Within HSE06, CuGePS (space group R3m, no. 160) is found to have a magnetic moment of 0.0 Bohr magnetons per atom. trirutile MgTa2O6 was studied in HSEsol, where its magnetic moment equals 0.0 Bohr magnetons per atom. Within r2SCAN, Nb4SnC2 (space group Cmcm, no. 63) is found to have an average interband ε_2 from 800 to 2500 nm of 44.9, a mean absorption cross section per unit volume of a small sphere in water at wavelengths from 700 to 1350 nm of 4.5 μm² per μm³ and a mean absorption cross section per unit volume of a small sphere in water at wavelengths from 400 to 700 nm of 13.8 μm² per μm³. CrMnSi2 (space group P21, no. 4) was studied in r2SCAN, where its bulk modulus B equals 198 GPa. Within AMSET without the carriers' screening of phonons (r²SCAN's bands fitted to HSE06's, with spin-orbit coupling), InSbTe3 (space group R3m, no. 160) is found to have an AMSET thermopower at n = 10¹⁹ cm⁻³ and T = 300 K of -248 μV K⁻¹, an electron POP scattering rate at 300 K (undoped crystal) of 26.3 per ps, a fraction of electron scattering due to polar phonons in the pure crystal at 300 K of 74 % and an electrical conductivity at an electron concentration of 10¹⁹ cm⁻³ and 300 K (AMSET) of 329 S/cm. Within r²SCAN+rVV10, LiRuIn2(100) (space group Fm-3m, no. 225) is found to have a vacuum work function of 3.5 eV. Within r²SCAN+rVV10, Cs4O(211) (space group I41/amd, no. 141) is found to have a vacuum work function of 1.9 eV. Ti4C3S (space group P63/mmc) was studied in G₀W₀@r²SCAN, where its hot-electron lifetime at 2 eV (G0W0) equals 6.0 fs, its inelastic mean free path of electrons at 2 eV from one-shot GW equals 1.5 nm, its inelastic mean free path of electrons at 5 eV from one-shot GW equals 0.4 nm, its hot-hole lifetime at 2 eV (G0W0) equals 15.9 fs and its hole λ_inel (2 eV, G₀W₀) equals 6.1 nm. Within r2SCAN, Th3IrSe2 (space group C2/m, no. 12) is found to have a bulk modulus B of 75 GPa. Within PBEsol, LaPd2Ga3 (space group P6/mmm, no. 191) is found to have a ΔE_f of -0.8 eV/atom. Within r2SCAN, ZrCoBe (space group Cmcm, no. 63) is found to have a ΔE_f of -0.2 eV/atom. Within r²SCANh, Sr2CaWO6 (space group Pmmn, no. 59) is found to have an atomic volume of 14 Å3/atom. As measured, Sr2CaWO6 (P21/c) has a volume of 13.84 Å³/atom (293 K, diffraction). Within isotropic Eliashberg theory in r²SCAN, rock-salt ZrN (space group Fm-3m, no. 225) (spin-orbit: if heavy) is found to have an isotropic Eliashberg T_c of 13.6 K. In the lab, ZrN (Fm-3m) shows a superconducting temperature of 9.4 K. Within Boltzmann equation in r²SCAN, with Gd's mass set to 55.9, Gd2ZrO5 (space group Cmcm) (temperature: 300, mass of: Gd, mass: 55.9) (remark: without scattering by spins) is found to have a r2SCAN lattice thermal conductivity κ_lat in the b direction at 300 K from the Boltzmann transport equation with one element's mass altered of 7.18 W m-1 K-1 and a phonon thermal conductivity in the c direction at 300 K from the BTE with r2SCAN force constants and one element assigned a different mass of 11.09 W m-1 K-1. Within r²SCAN+U, Ba2MnO3 (space group C2/c, no. 15) is found to have a ΔE_f of -2.6 eV/atom. Within HSE06, SrLaGa3O7 (space group Cmm2) is found to have a calculated energy gap of 5.0 eV.